First-principles data

Compound	Space group	Case	Functional	Result	experiment
NiAs-type ScTe	P63/mmc, no. 194	Pb_Sc center, 1 of 24 replaced	r2SCAN	lattice constant a 4.177 Å; lattice constant c 6.916 Å; mean distance from the doped site to its 6 nearest neighbours 3.122 Å; change in volume per atom 1.660 %	-
tetragonal Ni2MnGa	I4/mmm, no. 139	-	PBEsol	lattice constant a 3.736 Å; lattice constant c 6.665 Å; density 8.641 g/cm³; mean distance to the nearest neighbour 2.503 Å; shortest distance between two atoms 2.503 Å	a = 3.852, c = 6.58 Å (non-modulated tetragonal martensite); Ni2MnGa (L21, Fm-3m): density 8.13 g/cm³ (293 K, X-ray density from cell 5.827 A, X-ray diffraction)
chalcopyrite CuGaSe2	I-42d	Tl substituting for Ga, 10% Tl	r2SCAN	lattice constant a 5.631 Å; lattice constant c 11.19 Å; mean distance from the doped site to its 4 nearest neighbours 2.670 Å; change in volume per atom 1.681 %	-
trigonal Zr2PtS6	P-3m1, no. 164	Pt-site vanadium, 1 of 4 replaced	r²SCAN+D3(BJ)	lattice constant a 3.614 Å; lattice constant c 16.91 Å; mean distance from the doped site to its 6 nearest neighbours 2.423 Å; change in volume per atom -0.079 %	-
cubic PrRu4As12	Im-3, no. 204	-	PBEsol	lattice constant a 8.480 Å	a = 8.496 Å (X-ray diffraction)
monoclinic Co5Ni3Si4	Pm, no. 6	-	r2SCAN	lattice constant a 4.866 Å; lattice constant b 3.667 Å; lattice constant c 6.996 Å	-
Ti4Ga2AlGe5	C2	-	r2SCAN	lattice constant a 5.235 Å; lattice constant b 5.235 Å; lattice constant c 14.18 Å	-
tetragonal ScPd4As2	P42/mnm, no. 136	Si_As center, 1 of 8 replaced	r2SCAN	lattice constant a 7.646 Å; lattice constant c 3.961 Å; mean distance from the doped site to its 6 nearest neighbours 2.390 Å; change in volume per atom -0.668 %	-
monoclinic GdNbO4	-	Cd_Nb center, 1 of 4 replaced	PBEsol	lattice constant a 7.235 Å; lattice constant b 11.11 Å; lattice constant c 5.233 Å; mean distance from the doped site to its 4 nearest neighbours 2.170 Å; change in volume per atom 1.815 %	-
2H-TaSe2	P63/mmc, no. 194	Zr_Ta center, 4.17% Zr-doped	r²SCAN+D3(BJ)	lattice constant a 3.459 Å; lattice constant c 12.97 Å; mean distance from the doped site to its 6 nearest neighbours 2.672 Å; change in volume per atom 0.646 %	-
tetragonal VMo7	P4/mmm, no. 123	-	PBEsol	lattice constant a 4.394 Å; lattice constant c 6.219 Å	-
tetragonal ordered In0.8Al0.2As	I-4, no. 82	-	r2SCAN	lattice constant a 9.509 Å; lattice constant c 6.019 Å; density 5.253 g/cm³; mean distance to the nearest neighbour 2.550 Å; shortest distance between two atoms 2.468 Å	-
hexagonal Sc3Sb2Te	P63/mmc, no. 194	-	r2SCAN	lattice constant a 4.169 Å; lattice constant c 20.35 Å	-
trigonal ordered Ga0.5Al0.5As	P3m1, no. 156	Sn_Al center (site 3 of 3), 1 of 9 replaced	r2SCAN	lattice constant a 4.028 Å; lattice constant c 19.86 Å; mean distance from the doped site to its 4 nearest neighbours 2.670 Å; change in volume per atom 1.933 %	-
rhombohedral YbBO3	R-3c, no. 167	Ga_B center, 1 of 8 replaced	r2SCAN	lattice constant a 4.929 Å; lattice constant c 16.06 Å; mean distance from the doped site to its 3 nearest neighbours 1.823 Å; change in volume per atom 0.762 %	-
PuOF	P4/nmm	N substituting for O, 1 in 8	PBEsol	lattice constant a 3.898 Å; lattice constant c 5.633 Å; mean distance from the doped site to its 4 nearest neighbours 2.243 Å; change in volume per atom -0.736 %	-
cubic Fr2RbGaF6	Fm-3m, no. 225	Ge_Ga center, 1 of 4 replaced	HSE06	lattice constant a 9.367 Å; mean distance from the doped site to its 6 nearest neighbours 1.994 Å; change in volume per atom 1.415 %	-
monoclinic ordered Sn0.4Ge0.6	Cm, no. 8	Si_Sn center (next to 3 Ge and 1 Sn), 1 of 12 replaced	r2SCAN	lattice constant a 7.317 Å; lattice constant b 21.33 Å; lattice constant c 4.224 Å; mean distance from the doped site to its 4 nearest neighbours 2.487 Å; change in volume per atom -1.966 %	-
NiTa2O6	P42/mnm	Fe substituting for Ni, 1 in 4	PBEsol	lattice constant a 4.738 Å; lattice constant c 9.003 Å; mean distance from the doped site to its 6 nearest neighbours 2.071 Å; change in volume per atom 0.529 %	-
rhombohedral SrNiAl2	R-3m, no. 166	Pb_Al center, 1 of 16 replaced	r2SCAN	lattice constant a 4.205 Å; lattice constant c 17.42 Å; mean distance from the doped site to its 6 nearest neighbours 2.807 Å; change in volume per atom 1.356 %	-
tetragonal ordered ZrIn0.5Al0.5	I-4m2, no. 119	-	r2SCAN	lattice constant a 4.167 Å; lattice constant c 9.719 Å	-
cubic InB26P27	F-43m, no. 216	-	HSE06	lattice constant a 13.74 Å	-
triclinic In2Ga2P3As	P1, no. 1	Sn_Ga center (site 3 of 4), 1 of 8 replaced	r2SCAN	lattice constant a 4.065 Å; lattice constant b 7.096 Å; lattice constant c 13.96 Å; mean distance from the doped site to its 4 nearest neighbours 2.592 Å; change in volume per atom 1.949 %	-
tetragonal HgBa2CuO4	P4/mmm, no. 123	Ag_Cu center, 1 of 4 replaced	r2SCAN	lattice constant a 3.949 Å; lattice constant c 9.600 Å; mean distance from the doped site to its 4 nearest neighbours 2.093 Å; change in volume per atom 2.612 %	-